Within r2SCAN+rVV10, BaSn2P2 (space group R-3m, no. 166) is found to have a mass density of 5.30 g/cm^3, an energy above the convex hull of competing phases of 6 meV atom⁻¹ and an E_coh of 3.86 eV/atom. Ti3NbW2C6 (space group C2/m) was studied in PBEsol, where its elastic shear modulus equals 217 GPa and its Young's modulus equals 531 GPa. Within r2SCAN, the (10-1) Sc2S3 surface (space group C2/m, no. 12) is found to have a surface energy σ of 0.49 J/m^2. PaO2Br (space group Cmcm, no. 63) was studied in DD-RSH-CAM with spin-orbit coupling, where its calculated excess of the smallest direct bandgap over the fundamental bandgap at the DD-RSH-CAM level equals 0.08 eV. BaSrHgSn (space group P4/nmm, no. 129) was studied in r2SCANh, where its net spin moment equals 0.00 μ_B/atom. Within Boltzmann equation in r2SCAN, CdO (space group Fm-3m, no. 225) is found to have a mode-averaged phonon linewidth normalized by frequency at room temperature with the r2SCAN meta-GGA of 5.6 %. Within r2SCAN, the (001) BaLaPd2O4 surface (space group P4/mmm, no. 123) is found to have a vacuum work function of 1.18 eV. MgGa2GeN4 (space group I-42m, no. 121) (temperature: 300, bands: hse06, carriers: holes, doping: 19) was studied in strained cells' levels (r2SCAN, without spin-orbit coupling), where its valence-band deformation potential equals 1.8 eV. Within PBEsol, with the gap widened to HSE06's, alpha-PbO2-type TiO2 (carriers: both) is found to have an ε_∞ (scissor-corrected to the HSE06 gap) of 6.0 and a static dielectric constant with the band gap corrected to the HSE06 value of 69.0. Within r2SCAN, Zn4Sn3O10 (space group Pmn21, no. 31) is found to have a bulk modulus B of 169 GPa. Within r2SCAN, Li10Au3Ge3Te2 (space group R3m, no. 160) is found to have a formation energy from the elements of -0.67 eV/atom. Within r2SCAN+rVV10, SiAsS (space group P-1, no. 2) is found to have a mass density of 3.22 g/cm^3, an energy above the convex hull of competing phases of 67 meV atom⁻¹ and an E_coh of 4.01 eV/atom. Zr2O3S (space group P4/nmm, no. 129) (gap: HSE06) was studied in Meep, on r2SCAN with the gap of HSE06, where its best focus (BF) difference between two pitches on the photomask equals 7.7 nm and its dense L/S contrast of the mask equals 99.2 %. the (31-2) Ca4NiO5 surface (space group C2/m, no. 12) was studied in r2SCAN, where its surface energy σ equals 0.75 J/m^2. Within a learned potential, quasi-harmonic to first order, on a structure that the potential relaxed and DFT didn't, Ca6Al7O16 (space group I-43d) is found to have an average linear thermal expansion coefficient at room temperature (machine-learning potential) of 5.0 10⁻⁶/K, a mean linear thermal expansion coefficient from 300 to 1000 K predicted by a machine-learning potential of 6.5 10⁻⁶/K, a Grüneisen parameter γ at room temperature (MLIP) of 0.78, a MLIP-predicted isochoric thermal pressure coefficient at room temperature of 1.56 MPa/K, a lattice thermal expansion coefficient (1/a)(da/dT) at room temperature with an ML potential of 5.0 10⁻⁶/K and a linear thermal expansion coefficient along the b axis at room temperature from a machine-learned potential of 5.0 10⁻⁶/K. Within r2SCAN+rVV10, the (100) ordered BeTe0.5Se0.5 surface (space group Pna21, no. 33) is found to have a surface energy σ of 0.57 J/m^2. Within r2SCAN, RuAl3 (space group I4/mmm, no. 139) is found to have a formation energy from the elements of -0.44 eV/atom. Within PBEsol+DMFT at 600 K with no U on the anions, Mn2PtO6 (space group P42/mnm, no. 136) (double counting: following, bands: pbesol, kelvin: 600, wavelength: 633) is found to have a calculated paramagnetic bandgap E_g in the dynamical mean-field theory optics calculation of 0.6 eV, a 633 nm optical reflectivity within DMFT of 33 %, a DMFT absorption coefficient at 633 nm of 17.4 per μm, an E(α = 5 μm⁻¹) in DMFT (insulator) of 1.3 eV and a fraction of incident solar energy absorbed by the 200 nm insulating layer in DMFT of 75 %. Within r2SCAN+U, ordered Na4Sr0.5Ca0.5Fe3P4O16 (space group P-1, no. 2) is found to have a minimum optical vibrational frequency of 48 cm^-1. Within r2SCAN, tsumgallite (GaO(OH)) is found to have a mass density of 5.18 g/cm^3, an energy above the convex hull of competing phases of -14 meV atom⁻¹ and an E_coh of 4.41 eV/atom. In experiments on it, the density is 5.2 g/cm³ (orthorhombic). SnTe (space group P63mc, no. 186) was studied in HSE06 with spin-orbit coupling, where its calculated band gap equals 0.44 eV. Experiment gives SnTe (rock salt, Fm-3m) a band gap of 0.18 eV. Ca4YN3 (space group R-3m) was studied in r2SCAN, where its minimum plasma energy over polarizations equals 0.37 eV, its intermediate principal plasma energy normalized to the largest equals 1, its integrated solar absorptance A_sol of an optically flat surface equals 70 %, its daylight transmittance at a film thickness of 10 nm equals 68 %, its quasi-static Q_LSPR (−ε_1/ε_2) at 633 nm equals 0.00 and its reflectance (633 nm) equals 18 %. NaC4 (space group Immm, no. 71) was studied in r2SCAN, where its elastic shear modulus equals 54 GPa and its Young's modulus equals 128 GPa. Within Boltzmann equation in PET-OMat, on a structure that the potential relaxed and DFT didn't, Mg3NiO4 (space group Pm-3m, no. 221) (temperature: 300) is found to have a proportion of lattice thermal conductivity due to interband phonon tunnelling at room temperature (Boltzmann transport, machine-learned interatomic potential) of 2.22 %, a relative contribution of four-phonon processes to the scattering of heat-carrying modes at room temperature, from the Boltzmann transport equation with a machine-learned potential of 7.2 %, a Λ at κ_cum/κ_L = 0.5 (MLP-based phonon BTE, 300 K) of 98.1 nm, a lattice thermal conductivity κ_a at room temperature (Boltzmann transport, ML potential) of 26.98 W m-1 K-1, a bb component of the lattice thermal conductivity tensor at room temperature (BTE with MLIP force constants) of 26.98 W m-1 K-1 and a lattice thermal conductivity κ_L in the c direction at room temperature from the phonon BTE with a machine learning interatomic potential of 26.98 W m-1 K-1. Cs2HgSiTe4 (space group I-42m, no. 121) was studied in r2SCAN+rVV10, where its mean atomic volume equals 37.6 Å³/atom. CdSb2S4 (space group C2/m, no. 12) was studied in r2SCAN+rVV10, where its calculated band gap equals 1.43 eV. V2O5 (space group P4/n, no. 85) was studied in r2SCAN+rVV10, where its formation energy from the elements equals -2.51 eV/atom. Measurements on V2O5 (orthorhombic, Pmmn) find a formation enthalpy of -1551 kJ/mol, or -2.296 eV/atom (298 K). Fe3Pd (space group Pm-3n, no. 223) was studied in phonons alone in PBEsol, with the spins held in order, at 300 K, where its phonon-limited electrical resistivity at room temperature equals 5.11 μΩ-cm and its electron MFP for e-ph scattering ℓ_e-ph(300 K) equals 44.8 nm. ordered CuSe0.5S0.5 (space group P-4m2, no. 115) was studied in r2SCAN, where its mean atomic volume equals 18.6 Å³/atom. Within PBEsol, Zr2InC MAX phase (space group P63/mmc) is found to have a mass density of 7.17 g/cm^3, an energy above the convex hull of competing phases of -43 meV atom⁻¹ and a total density of states (TDOS) at E_F of 0.27 per eV per atom. In experiments on Zr2InC (P63/mmc), the density is 7.1 g/cm³. LiPdGa (space group P-3m1) (spin-orbit: if heavy) was studied in r2SCAN, where its electron-phonon resistivity at room temperature along the direction of highest conductivity equals 8.38 μΩ-cm, its electrical resistivity anisotropy ratio (max/min) equals 1.09, its r2SCAN Ziman electron-phonon resistivity at 77 K, SOC-corrected where applicable equals 1.55 μΩ-cm, its relative increase in electron-phonon resistivity with temperature at room temperature in r²SCAN (spin-orbit correction included, if any) equals 0.362 % per K, its electron Drude lifetime τ_D at room temperature from r2SCAN, with spin–orbit correction if any equals 10.9 fs and its unscreened plasma frequency (r2SCAN, spin-orbit corrected where applicable) equals 7.13 eV. Within r2SCAN, MgGa6Al5Nb3O24 (space group Cm, no. 8) is found to have a mass density of 4.81 g/cm^3, an energy above the convex hull of competing phases of 30 meV atom⁻¹ and an E_coh of 5.89 eV/atom.